DFT results

r2SCAN+SOC predicts that ordered Ba0.8Sr0.2Te [R-3m] has a computed maximum bandgap in the neighbourhood of the Fermi energy of 1.740 eV and a computed energy separation between the highest filled and lowest empty states of 1.740 eV. hybrid DFT (HSE06) gives a neutral H interstitial in Mg2CdZn2O5 [R-3m] (40-atom cell) a computed maximum bandgap in the neighbourhood of the Fermi energy of 2.762 eV and a computed energy separation between the highest filled and lowest empty states of 0.000 eV. Measurements on undoped Sr2InTaO6 (P21/c) find a band gap of 3.84 eV (powder, diffuse reflectance). HSEsol predicts that the V(Sr)[0] defect in Sr2InTaO6 [C2/m] (30-site supercell) has a computed maximum bandgap in the neighbourhood of the Fermi energy of 4.787 eV, a computed energy separation between the highest filled and lowest empty states of 0.000 eV, a net spin magnetic moment per cell of 2 Bohr magnetons and a maximum atom-resolved spin moment of 0.542 Bohr magnetons. As measured, MgGeN2 (Pna21) has a band gap of 4.28 eV (film, optical transmittance). GW (G0W0@r2SCAN) predicts that W substituting for Mg in orthorhombic MgGeN2 [Pna21] (1 in 8) has a computed maximum bandgap in the neighbourhood of the Fermi energy of 2.542 eV and a computed energy separation between the highest filled and lowest empty states of 0.623 eV. In experiments on InN (wurtzite, P63mc), the band gap is 0.7 eV (298 K, approximate). DFT (LDA) gives B1 indium nitride a computed maximum bandgap in the neighbourhood of the Fermi energy of 0.266 eV and a computed energy separation between the highest filled and lowest empty states of 0.266 eV. hybrid DFT (HSE06) gives a neutral Si vacancy in Cu2HgSiSe2Te2 [Fmm2] (32-atom cell) a computed maximum bandgap in the neighbourhood of the Fermi energy of 0.409 eV and a computed energy separation between the highest filled and lowest empty states of 0.000 eV. hybrid DFT (HSE06) predicts that the In(Ga)[0] defect (site 2 of 2) in InGa2P3 [Pmn21] (24-site supercell) has a computed maximum bandgap in the neighbourhood of the Fermi energy of 2.039 eV and a computed energy separation between the highest filled and lowest empty states of 2.039 eV. r2SCAN+rVV10 predicts that the As(P) defect in H2MnP2O7 [C2/c] (1 of 8 replaced) has a computed maximum bandgap in the neighbourhood of the Fermi energy of 3.034 eV and a computed energy separation between the highest filled and lowest empty states of 3.034 eV.